Simulation summary

PET-OMat-S+D3(BJ) (machine-learned potential) gives CuAlCOCl4 (space group P-1) a frequency of the lowest Γ-point optical mode (negative values denote imaginary frequencies) of 35.16 cm-1.
HSE06 gives hexagonal InYCu (space group P63/mmc) a theoretical band gap of 0.00 eV.
PET-OMat-S (machine-learned potential) predicts that SrAg2PbGe (space group Imm2) has a modulus of rigidity (Hill average) of 18.69 GPa, a Hill-averaged Young's modulus of 49.28 GPa, a Poisson's ratio (Voigt–Reuss–Hill average) of 0.319, an isotropic aggregate VP of 3.031 km/s, an isotropic aggregate VS of 1.563 km/s and a Debye temperature from elastic constants of 177.4 K.
HSE06 gives CsRb2InCl6 (space group R3) a frequency of the lowest Γ-point optical mode (negative values denote imaginary frequencies) of 39.86 cm-1.
r2SCAN+rVV10 predicts that hexagonal Pd5Mg (space group P-62m) has a N(E) within ~0.2 eV of EF of 1.131 states/eV per atom.
r2SCAN+D3(BJ) gives rhombohedral RhAgNa2Cl6 (space group R3) an atomic volume of 23.7 Å³/atom.
r2SCAN+D4 predicts that In2Al5P3As4 (space group R3m) (-1.5% uniaxial strain along [0001]) has a theoretical direct gap Eg,dir of 2.115 eV.
LDA predicts that rhombohedral Sc2S3 (scandium(III) sulfide) (space group R-3c) ((11-20)-plane biaxial strain: -0.8%) has a strain energy of 0.979 meV/atom and an average in-plane stress (tensile positive) of -0.987 GPa.
r²SCAN gives tetragonal ScGaAg2S4 (space group I-4) a hole eff. mass (directional harmonic avg.) of 2.157 m₀.
vdW-DF3-opt1 gives tetragonal SiC (silicon carbide) (space group P42/mnm) (uniaxial strain ∥ [100]: -1%) a strain energy of 1.104 meV/atom and a σ_uniaxial (tensile > 0) of -3.058 GPa.
r²SCAN predicts that cubic RhMnTiSi (space group F-43m) has an atomic volume of 12.5 Å³/atom.
r²SCAN predicts that monoclinic Hg4S2SeTe (space group C2/m) has an average Hg-site bond length (6 nearest neighbors) of 2.869 Å.
rSCAN gives tetragonal CsSnBr3 (cesium tin bromide) (space group I4/mcm) (remark: doubtful: it includes the strain energy of another functional's geometry) a formation energy per atom of -1.45 eV atom⁻¹.
PBEsol gives TiAl2 (space group P6222) a N(E) within ~0.2 eV of EF of 1.254 states/eV per atom.
AM05 gives tetragonal GeS2 (germanium disulfide) (space group I-42d) ((110)-plane biaxial strain: +2.4%) a frequency of the lowest Γ-point optical mode (negative values denote imaginary frequencies) of 82.20 cm-1.
WC predicts that cubic InZnIrZr (space group F-43m) (uniaxial ε_[110] = +2%, ε⊥ = 0) has a N(E) within ~0.2 eV of EF of 0.263 states/eV per atom and an average Fermi velocity of 2.778 10⁵ m/s.
HSE06+BSE predicts that Ba2LaTaO6 (space group R-3) (remark: doubtful) has an exciton binding energy (lowest direct state) of 0.672 eV and an index of refraction at 589 nm (excitons included) of 2.190.
PET-OMat-S (machine-learned potential) gives orthorhombic Al3Cu2AuZrSc2 (space group Amm2) a B0 of 103 GPa.
DD-r2SCANH predicts that monoclinic Al2Ag2Se3Te (space group C2) has a theoretical direct gap Eg,dir of 2.552 eV.
PBEsol predicts that monoclinic Lu2C3N6 (space group C2/m) (remark: without LO-TO splitting) has a highest-frequency Γ mode without LO–TO splitting of 2089 cm-1. Experiment gives Lu2C3N6 (R-3c) a highest zone-centre phonon of 2080 cm⁻¹ (infrared).
PET-OMAD-S (machine-learned potential) gives orthorhombic Ir2Sc3YMg4 (space group Amm2) ((010)-plane biaxial strain: -0.75%) (remark: without LO-TO splitting) a highest-frequency Γ mode without LO–TO splitting of 261 cm-1.
r²SCAN gives wurtzite beryllium sulfide (space group P63mc) an atomic volume of 14.5 Å³/atom.
PET-MAD-S 1.6 (machine-learned potential) predicts that tetragonal In4Sr (space group I4/mmm) (in the KIn4 lattice) has a frequency of the lowest Γ-point optical mode (negative values denote imaginary frequencies) of 22.52 cm-1.
WC predicts that cubic SrTiF6 (strontium hexafluorotitanate) (space group Fm-3m) has a formation energy per atom of -3.64 eV atom⁻¹.
r2SCAN+D3(BJ)-ATM gives triclinic WScBe2S3O3 (space group P1) (remark: doubtful: a missing or small moment may come from starting with too little spin, or none) a N(E) within ~0.2 eV of EF of 0.416 states/eV per atom.
HSE03 gives tetragonal MgIrCu2 (space group P4/mmm) an atomic volume of 13.5 Å³/atom.
r²SCAN predicts that cubic NiNb3 (space group Pm-3n) has a N(E) within ~0.2 eV of EF of 1.067 states/eV per atom.
PBEsol gives tetragonal Pt5TiP (space group P4/mmm) a B0 of 249 GPa.
PBEsol predicts that monoclinic CuMgKS2 (space group P2/c) has a modulus of rigidity (Hill average) of 11.33 GPa, a Hill-averaged Young's modulus of 29.46 GPa, a Poisson's ratio (Voigt–Reuss–Hill average) of 0.300, an isotropic aggregate VP of 3.791 km/s and an isotropic aggregate VS of 2.027 km/s.
r²SCAN predicts that monoclinic In3Se2S2 (space group C2/m) ((001)-plane biaxial strain: -4.5%) has a frequency of the lowest Γ-point optical mode (negative values denote imaginary frequencies) of 62.41 cm-1.
r²SCAN predicts that BaRh2B2 (space group I4/mmm) has a theoretical band gap of 0.00 eV.
rVV10 predicts that monoclinic As2Se3 (arsenic triselenide) (space group C2/m) (uniaxial strain ∥ [010]: -0.5%) has an atomic volume of 25.0 Å³/atom. As measured, unstrained As2Se3 (C2/m) has a volume of 23.13 Å³/atom (diffraction).